First-principles data

We ran r2SCAN+rVV10 on Cu3Sn in Pm-3m and found that its modulus of rigidity (G) is 48.9 GPa and its elastic modulus (E) is 131 GPa. In experiments on Cu3Sn (Pmmn), the shear modulus is 46.7 GPa (ultrasonic pulse-echo). In experiments on Cu3Sn (orthorhombic, Cmcm), the Young's modulus is 134 GPa.

When ScMo2S4Cl3 in P312 is calculated with r2SCAN+rVV10, the modulus of rigidity (G) is 15 GPa and the elastic modulus (E) is 39 GPa.

When delafossite CuAlO2 in R-3m is calculated with DFT-r2SCAN, the modulus of rigidity (G) is 89 GPa and the elastic modulus (E) is 230 GPa.

We ran DFT-r2SCAN on TlBiO2 in I-4 and found that its modulus of rigidity (G) is 9 GPa and its elastic modulus (E) is 24 GPa.